Simulation summary

compound; space group; system; theory; remark; result; measured
SiSn; P-3m1, no. 164; -; revPBE; doubtful; electronic density of states near the Fermi level (within about 0.2 eV) 0.278 states/eV per atom; -
HfTiVTe₆; P3m1, no. 156; -; DFT-LDA; doubtful: it includes the strain energy of another functional's geometry; formation energy per atom -0.59 eV per atom; -
SnCdSe₂; P4/mmm, no. 123; -2.4% uniaxial strain along [001]; r2SCAN meta-GGA; -; "lattice parameter a 4.155 Å; lattice parameter c 5.699 Å; mass per unit volume 6.566 g/cc; mean NN distance 2.850 Å; minimum first-shell distance around Se 2.850 Å; largest Se–ligand distance in the first coordination shell 2.938 Å"; -
zinc-blende GaSb; F-43m; -2% biaxial strain in the (001) plane; DFT-LDA; -; "energy relative to the unstrained structure 6.494 meV per atom; average in-plane stress (σxx + σyy)/2 (tensile > 0) -1.919 GPa"; -
monoclinic disilver carbonate; -; -0.8% uniaxial strain along [010]; WC; -; effective mass of electrons 0.79 m_e; -
TiNbO₄; P-4m2, no. 115; -; HSE06 hybrid DFT; -; largest local spin magnetic moment μ_spin 0.581 μ_B; -
Ta3Ru3Ge2Si; P-6; -; MACE-MPA-0 (machine-learned potential); without LO-TO splitting; top zone-centre optical mode 380 cm^-1; -
In5ScN6; P31m; -; PET-MAD-S 1.6 (machine-learned potential); -; bulk modulus K 136 GPa; -
Cd₃Sn₃SSe₅; P3m1, no. 156; -; PBE+D3; -; mh* (harmonic average over directions) 0.836 m_e; -
titanium(IV) oxide; P2₁/c, no. 14; on the lattice of HfO2; DFT (PBEsol); -; orientationally averaged refractive index in the long-wavelength limit 2.575; unstrained TiO2 (phase not stated): refractive index 2.71 (polymorph)
Ge₃Si₃N₈; Cc, no. 9; +3% biaxial strain in the (010) plane, other dimensions held; DFT (PBE); -; "mean NN distance 1.810 Å; minimum first-shell distance around Ge 1.848 Å; largest Ge–ligand distance in the first coordination shell 1.922 Å"; -
Hf2TaS5Se; Cm; +1.5% biaxial strain in the (001) plane; PBE+D3(BJ); -; "lattice parameter a 13.41 Å; lattice parameter b 3.562 Å; lattice parameter c 8.387 Å; mass per unit volume 6.715 g/cc; mean NN distance 2.509 Å; minimum first-shell distance around Ta 2.460 Å"; -
Hf₅WCN₅; P3m1, no. 156; at 8 GPa; DFT (PBE); -; "lattice parameter a 3.188 Å; lattice parameter c 15.41 Å; mass per unit volume 14.18 g/cc; mean NN distance 2.231 Å; average of the 6 shortest interatomic distances from the W site 2.196 Å"; -
IrBC; P6₃mc, no. 186; -; DFT (PBEsol); -; calculated bandgap energy 0.00 eV; -
Y₂OTe₂; P-6m2, no. 187; +2% uniaxial strain along [0001], other dimensions held; DFT (PBE); -; "energy relative to the unstrained structure 5.429 meV per atom; uniaxial stress (tension positive) 2.998 GPa"; -
BaGaGeH; P3m1; on the lattice of SrGaGeH; DFT (PBEsol); -; "Hill-averaged shear modulus GH 48.82 GPa; modulus of elasticity (Hill average) 119.7 GPa; elastic modulus C11 172.1 GPa; elastic modulus C12 46.13 GPa; elastic modulus C13 46.86 GPa; elastic modulus C33 77.72 GPa"; -
YGe; Cmcm, no. 63; on the lattice of ScGe; DFT (PBE); -; "mean NN distance 2.670 Å; average of the 7 shortest interatomic distances from the Y site 2.877 Å"; -
NaLiMn3O6; C2; +3% uniaxial strain along [100]; DFT (PBEsol); -; volume per atom 10.7 A^3/atom; -
Sr₂HfMnO₆; P4/mmm, no. 123; -3% uniaxial strain along [001]; PBE+U; not the ground state; net magnetization 0.32 μ_B/atom; -
aluminium hydride; Pnnm, no. 58; -4.5% biaxial strain in the (010) plane; HSE06@PBE; doubtful: the step to a band edge, which was taken from another method's bands, may not hold here; calculated bandgap energy 4.41 eV; unstrained AlH3 (R-3c): optical gap 3.72 eV (powder, UV-vis diffuse reflectance absorption edge)
GaAlAsSb; R3m; -; PBE0@PBE; -; calculated Eg^dir 1.446 eV; -
D022 TiAl3; I4/mmm; -2.4% uniaxial strain along [110], other dimensions held; DFT-LDA; -; "electronic density of states near the Fermi level (within about 0.2 eV) 0.404 states/eV per atom; average Fermi velocity 4.818 10⁵ m/s; energy relative to the unstrained structure 8.681 meV per atom; uniaxial stress (tension positive) -7.849 GPa"; -
LiNa₂H₆; P-62m, no. 189; -; DFT (PBEsol); -; "mass per unit volume 1.121 g/cc; mean NN distance 1.720 Å; lattice parameter a 5.382 Å; lattice parameter c 3.483 Å; average of the 6 shortest interatomic distances from the Na site 2.514 Å"; -
InGaSSe; -; sheet, -0.5% biaxial strain in its plane; PBE0@PBE; doubtful; E_vac − E_CBM 3.61 eV; -
SnSeTe; -; sheet; DFT (PBE); -; electronic density of states near the Fermi level (within about 0.2 eV) 0.390 states/eV per atom; -
V3CrO8; C2/m; +3% biaxial strain in the (100) plane, other dimensions held; DFT (PBE); doubtful; energy relative to the unstrained structure 25.32 meV per atom; -
InSbSe₂Te; R3m, no. 160; -; PET-OMAD-S+D3(BJ) (machine-learned potential); -; lowest ω_opt(Γ) (< 0 if imaginary) 53.60 cm^-1; -
HfNbO₄; P2₁/c, no. 14; -; DFT (PBE); doubtful; electronic density of states near the Fermi level (within about 0.4 eV) 0.532 states/eV per atom; -
PdTaNbSe₆; Cm, no. 8; -; DFT-LDA; -; electronic density of states near the Fermi level (within about 0.2 eV) 0.173 states/eV per atom; -
copper indium phosphorus selenide; P-31c, no. 163; +1.5% biaxial strain in the (0001) plane; PBE+D3(BJ); -; "lattice parameter a 6.453 Å; lattice parameter c 12.87 Å; mass per unit volume 5.112 g/cc; mean NN distance 2.325 Å; minimum first-shell distance around Se 2.221 Å; largest Se–ligand distance in the first coordination shell 2.221 Å"; unstrained CuInP2Se6 (P-31c): a = 6.386 Å (295 K, powder X-ray diffraction)
CuZnO2; P3m1; -; r2SCAN meta-GGA; doubtful: it includes the strain energy of another functional's geometry; formation energy per atom -1.06 eV per atom; -
FeCo3; Pmm2; -; TPSS; -; calculated bandgap energy 0.00 eV; -